Simulation summary

Compound; Symmetry; measured; Functional; Result
rutile ZnF2; P42/mnm; shear modulus 39.33 GPa (rutile, 298 K, Hill average of single-crystal constants, ultrasonic pulse), Poisson's ratio 0.341 (rutile, 298 K, Hill average of single-crystal constants, ultrasonic pulse), C11 125.5 GPa, C12 91.8 GPa, C13 83 GPa; HSE06; "isotropic shear modulus 38.6 GPa; isotropic Young's modulus 103 GPa; isotropic Poisson's ratio 0.340; elastic constant C11 126 GPa; elastic constant C12 91.6 GPa; elastic constant C13 88.7 GPa"
cubic cobalt triphosphide; Im-3; -; r2SCAN; "isotropic shear modulus 131 GPa; isotropic Young's modulus 308 GPa; isotropic Poisson's ratio 0.175; elastic constant C11 344 GPa; elastic constant C12 64.7 GPa; elastic constant C13 64.7 GPa"
chalcopyrite-type ZGP; -; -; r2SCAN+D3; "isotropic shear modulus 56.3 GPa; isotropic Young's modulus 139 GPa; isotropic Poisson's ratio 0.236; elastic constant C11 139 GPa; elastic constant C12 60.6 GPa; elastic constant C13 62.6 GPa"
α-yttrium; -; shear modulus 25.5 GPa (α), Young's modulus 66.3 GPa (derived from other measured elastic data), Poisson's ratio 0.27 (α), C11 77.9 GPa (295 K, measured values compiled by Hearmon), C12 28.5 GPa (hcp, single crystal, 350 K), C13 21 GPa (hcp, single crystal, 300 K); LAK; "isotropic shear modulus 29.3 GPa; isotropic Young's modulus 71.6 GPa; isotropic Poisson's ratio 0.222; elastic constant C11 83.2 GPa; elastic constant C12 30.6 GPa; elastic constant C13 15.5 GPa"
AlB2-type MgB2; P6/mmm; shear modulus 115.6 GPa (polycrystal, 295 K, resonant ultrasound spectroscopy), Young's modulus 273.5 GPa (ceramic, resonant ultrasound spectroscopy), Poisson's ratio 0.183 (ceramic, resonant ultrasound spectroscopy); PBEsol; "isotropic shear modulus 123 GPa; isotropic Young's modulus 290 GPa; isotropic Poisson's ratio 0.182; elastic constant C11 432 GPa; elastic constant C12 61.9 GPa; elastic constant C13 38.0 GPa"
MoB-type tungsten monoboride; -; WB (β, orthorhombic Bf CrB-type, Cmcm): Young's modulus 608 GPa; BLYP; "isotropic shear modulus 166 GPa; isotropic Young's modulus 424 GPa; isotropic Poisson's ratio 0.273; elastic constant C11 499 GPa; elastic constant C12 214 GPa; elastic constant C13 223 GPa"
spinel cadmium chromium selenide; Fd-3m; -; HSE06; "isotropic shear modulus 29.5 GPa; isotropic Young's modulus 77.9 GPa; isotropic Poisson's ratio 0.321; elastic constant C11 98.8 GPa; elastic constant C12 59.5 GPa; elastic constant C13 59.5 GPa"
CeCoIn5; P4/mmm; -; vdW-DF2; "isotropic shear modulus 24.9 GPa; isotropic Young's modulus 63.6 GPa; isotropic Poisson's ratio 0.276; elastic constant C11 81.2 GPa; elastic constant C12 29.1 GPa; elastic constant C13 31.2 GPa"
famatinite-type Cu3SbSe4; -; shear modulus 19 GPa (298 K), Young's modulus 53 GPa (298 K), Poisson's ratio 0.3 (polycrystal, 96.6% dense, 295 K, from measured sound velocities); r2SCAN+rVV10; "isotropic shear modulus 23.3 GPa; isotropic Young's modulus 62.8 GPa; isotropic Poisson's ratio 0.348; elastic constant C11 88.7 GPa; elastic constant C12 59.4 GPa; elastic constant C13 59.1 GPa"
alpha-nickel monosulfide; P6_3/mmc; -; vdW-DF3-opt2; "isotropic shear modulus 19.2 GPa; isotropic Young's modulus 55.2 GPa; isotropic Poisson's ratio 0.437; elastic constant C11 185 GPa; elastic constant C12 146 GPa; elastic constant C13 106 GPa"
hcp gadolinium metal; P6_3/mmc; shear modulus 21.8 GPa (α, hcp, 300 K), Young's modulus 56.5 GPa (polycrystal, 298 K), Poisson's ratio 0.259 (α (hcp)), C11 66.67 GPa (hexagonal, single crystal, 298 K), C12 25 GPa (hcp, single crystal, 298 K), C13 21.3 GPa (hcp, single crystal, 298 K); RPBE; "isotropic shear modulus 22.4 GPa; isotropic Young's modulus 54.2 GPa; isotropic Poisson's ratio 0.209; elastic constant C11 62.5 GPa; elastic constant C12 19.4 GPa; elastic constant C13 12.5 GPa"
cubic barium hexaboride; Pm-3m; Young's modulus 385 GPa (CaB6 type); vdW-DF3-opt2; "isotropic shear modulus 135 GPa; isotropic Young's modulus 312 GPa; isotropic Poisson's ratio 0.156; elastic constant C11 396 GPa; elastic constant C12 28.6 GPa; elastic constant C13 28.6 GPa"
ferrosilite (ferrous metasilicate); Pbca; shear modulus 52 GPa (ferrosilite, 298 K, Voigt-Reuss-Hill average), Poisson's ratio 0.28 (295 K, Voigt-Reuss-Hill average of measured elastic constants); r2SCAN+rVV10; "isotropic shear modulus 54.4 GPa; isotropic Young's modulus 138 GPa; isotropic Poisson's ratio 0.273; elastic constant C11 167 GPa; elastic constant C12 74.6 GPa; elastic constant C13 45.1 GPa"
corundum-type vanadium trioxide; -; shear modulus 81.2 GPa (α-Al2O3 type (trigonal), single crystal, 298 K, Hill average, ultrasonic pulse), Poisson's ratio 0.294 (α-Al2O3 type (trigonal), single crystal, 298 K, Hill average, ultrasonic pulse), C11 265 GPa (high-temperature metallic phase, 298 K), C12 71 GPa (trigonal, single crystal, 293 K, ultrasonic), C13 150 GPa (high-temperature metallic phase, 273 K); r2SCAN0; "isotropic shear modulus 104 GPa; isotropic Young's modulus 272 GPa; isotropic Poisson's ratio 0.310; elastic constant C11 380 GPa; elastic constant C12 170 GPa; elastic constant C13 172 GPa"
B1 rubidium iodide; -; shear modulus 5 GPa, C11 25.83 GPa (NaCl structure, single crystal, 298 K, adiabatic, ultrasonic), C12 3.75 GPa (rock salt, single crystal); r2SCAN; "isotropic shear modulus 5.52 GPa; elastic constant C11 27.5 GPa; elastic constant C12 2.7 GPa; elastic constant C13 2.7 GPa; elastic constant C33 27.5 GPa"
β-dimolybdenum nitride; -; Mo2N (fcc, Fm-3m): Young's modulus 401 GPa (film, nanoindentation); vdW-DF2; "isotropic shear modulus 59.2 GPa; isotropic Young's modulus 165 GPa; isotropic Poisson's ratio 0.392; elastic constant C11 432 GPa; elastic constant C12 124 GPa; elastic constant C13 214 GPa"
β-Ga2O3; C2/m; shear modulus 79.9 GPa (single crystal, resonant ultrasound spectroscopy), Young's modulus 261 GPa (β, single crystal, thin suspended crystal, nanomechanical resonator), Poisson's ratio 0.31 (single crystal, resonant ultrasound spectroscopy); PBE+D3; "isotropic shear modulus 70.8 GPa; isotropic Young's modulus 185 GPa; isotropic Poisson's ratio 0.309; elastic constant C11 216 GPa; elastic constant C12 112 GPa; elastic constant C13 122 GPa"
B2 MgAg; -; C11 84 GPa (B2, single crystal, 298 K), C12 57.65 GPa (beta', single crystal, 200 K); PBE+D3; "isotropic shear modulus 33.8 GPa; isotropic Young's modulus 88.1 GPa; isotropic Poisson's ratio 0.304; elastic constant C11 94.1 GPa; elastic constant C12 65.2 GPa; elastic constant C13 65.2 GPa"
fluorite-type lead difluoride; -; shear modulus 22.7 GPa (β), Young's modulus 60.6 GPa (β), Poisson's ratio 0.333 (fluorite, single crystal, 300 K, Hill average of single-crystal constants, ultrasonic pulse), C11 88.8 GPa (cubic, single crystal, 300 K), C12 47.2 GPa (fluorite, single crystal); LAK; "isotropic shear modulus 23.8 GPa; isotropic Young's modulus 64.7 GPa; isotropic Poisson's ratio 0.357; elastic constant C11 109 GPa; elastic constant C12 58.5 GPa; elastic constant C13 58.5 GPa"
geikielite (MgTiO3); R-3; -; optB88-vdW; "isotropic shear modulus 88.9 GPa; isotropic Young's modulus 227 GPa; isotropic Poisson's ratio 0.276; elastic constant C11 324 GPa; elastic constant C12 136 GPa; elastic constant C13 87.7 GPa"
monoclinic Ni3Sn4; C2/m; shear modulus 45 GPa, Young's modulus 133.3 GPa (monoclinic), Poisson's ratio 0.33 (monoclinic); PBEsol; "isotropic shear modulus 55.2 GPa; isotropic Young's modulus 143 GPa; isotropic Poisson's ratio 0.294; elastic constant C11 203 GPa; elastic constant C12 76.1 GPa; elastic constant C13 72.3 GPa"
NaNO2; Imm2; -; vdW-DF-cx; "isotropic shear modulus 11.3 GPa; isotropic Young's modulus 29.3 GPa; isotropic Poisson's ratio 0.299; elastic constant C11 29.9 GPa; elastic constant C12 17.8 GPa; elastic constant C13 8.9 GPa"
2H-tin(IV) sulfide; P-3m1; -; OFR2; "isotropic shear modulus 18.6 GPa; isotropic Young's modulus 45.7 GPa; isotropic Poisson's ratio 0.226; elastic constant C11 125 GPa; elastic constant C12 32.2 GPa; elastic constant C13 6.8 GPa"
BeTe; F-43m; BeTe (F-43m): C11 89 GPa (film, Raman frequencies of folded acoustic phonons); r2SCAN0; "isotropic shear modulus 44.9 GPa; isotropic Young's modulus 108 GPa; isotropic Poisson's ratio 0.207; elastic constant C11 106 GPa; elastic constant C12 39.5 GPa; elastic constant C13 39.5 GPa"
rhombohedral Na3Li(SO4)2·6H2O; R3c; -; B3LYP; "isotropic shear modulus 15.1 GPa; isotropic Young's modulus 38.8 GPa; isotropic Poisson's ratio 0.283; elastic constant C11 52.2 GPa; elastic constant C12 21.3 GPa; elastic constant C13 17.1 GPa"
fcc iridium; -; shear modulus 208.88 GPa (A1 (fcc)), Young's modulus 538 GPa (fcc, 298 K), Poisson's ratio 0.26, C11 580 GPa (single crystal, 300 K), C12 242 GPa (single crystal, 300 K); PBEsol; "isotropic shear modulus 243 GPa; isotropic Young's modulus 604 GPa; isotropic Poisson's ratio 0.241; elastic constant C11 647 GPa; elastic constant C12 260 GPa; elastic constant C13 260 GPa"
cubic ytterbium monotelluride; Fm-3m; -; PBE+D3; "isotropic shear modulus 31.2 GPa; isotropic Young's modulus 75.5 GPa; isotropic Poisson's ratio 0.212; elastic constant C11 124 GPa; elastic constant C12 3.8 GPa; elastic constant C13 3.8 GPa"
fcc aluminum; -; shear modulus 25 GPa (fcc, 298 K), Young's modulus 70 GPa (bulk), Poisson's ratio 0.34, C11 106.8 GPa (fcc, 298 K), C12 61.3 GPa (cubic, single crystal, 298 K); vdW-DF2; "isotropic shear modulus 19.4 GPa; isotropic Young's modulus 52.4 GPa; isotropic Poisson's ratio 0.353; elastic constant C11 84.2 GPa; elastic constant C12 47.3 GPa; elastic constant C13 47.3 GPa"
CrOCl; Pmmn; -; r2SCANh; "isotropic shear modulus 26.9 GPa; isotropic Young's modulus 65.1 GPa; isotropic Poisson's ratio 0.210; elastic constant C11 189 GPa; elastic constant C12 32.0 GPa; elastic constant C13 6.4 GPa"
huntite-type yttrium aluminum borate; -; C11 404.7 GPa (295 K, ultrasonic pulse-echo), C12 211.4 GPa (295 K, ultrasonic pulse-echo), C13 97.5 GPa (295 K, ultrasonic pulse-echo); revPBE+D3; "isotropic shear modulus 86.2 GPa; isotropic Young's modulus 225 GPa; isotropic Poisson's ratio 0.306; elastic constant C11 396 GPa; elastic constant C12 198 GPa; elastic constant C13 93.5 GPa"
rock-salt europium(II) selenide; -; C11 116 GPa (cubic, 77 K), C12 12 GPa (cubic, 77 K); RPBE; "isotropic shear modulus 28.6 GPa; isotropic Young's modulus 68.2 GPa; isotropic Poisson's ratio 0.195; elastic constant C11 93.9 GPa; elastic constant C12 9.0 GPa; elastic constant C13 9.0 GPa"
B1 lithium bromide; -; shear modulus 15.06 GPa (rock salt, 295 K, Hill average of single-crystal elastic constants, ultrasonic pulse), Young's modulus 37.67 GPa (NaCl structure, polycrystal, 298 K, Voigt-Reuss-Hill average of single-crystal constants, from single-crystal elastic constants), Poisson's ratio 0.253 (rock salt, 295 K, Hill average of single-crystal elastic constants, ultrasonic pulse), C11 39.29 GPa (B1, single crystal, 298 K, adiabatic), C12 18.8 GPa (rock salt, single crystal); rVV10; "isotropic shear modulus 17.8 GPa; isotropic Young's modulus 44.3 GPa; isotropic Poisson's ratio 0.246; elastic constant C11 48.9 GPa; elastic constant C12 19.2 GPa; elastic constant C13 19.2 GPa"